Computed values

PBEsol run on (11-20) PdPtSi4 surface (R-3m), 8.7 Å thick film finished: calculated band gap = 0.00 eV
r²SCAN run on (001) cubic CsO4Cl surface (F-43m), 12.1 Å thick film finished: calculated band gap = 6.31 eV
WC run on TaVRu2 (P4/mmm) finished: calculated band gap = 0.00 eV
HSE06@PBE run on Be3Zn3S4Se2 (Cm), (010) surface, 11.2 Å film finished: calculated band gap = 3.86 eV
PBEsol run on (11-20) Zn4CdS5 surface (R3m), 7.7 Å thick film finished: calculated band gap = 2.33 eV [observed: Zn4CdS5 (alloy, F-43m): band gap = 3.25 eV (film, 190 nm, optical absorption)]
HSE06 run on CsCl-type CsI (Pm-3m) finished: calculated band gap = 4.67 eV [observed: band gap = 6.4 eV (B2 (CsCl type), at zero pressure)]
HSE06@PBE run on CdBiS2Cl (Pnma), (001) surface, 12.5 Å film finished: calculated band gap = 1.89 eV
RPBE run on Hg2ZnTe3 (C2) finished: calculated band gap = 0.64 eV
PBE+D4 run on (110) rocksalt LuSe surface, 15.9 Å thick film finished: calculated band gap = 0.00 eV
PBEsol run on Cu2FI (P3m1) finished: calculated band gap = 0.00 eV
r²SCAN run on (001) AgW2 surface (Fmmm), 20.8 Å thick film finished: calculated band gap = 0.00 eV
HSE06@PBE run on α-GeSe, free-standing 2D crystal, 2 monolayers finished: calculated band gap = 1.50 eV [observed: GeSe (Pnma): band gap = 1.26 eV (nanostructure, 4 layers, diffuse reflectance)]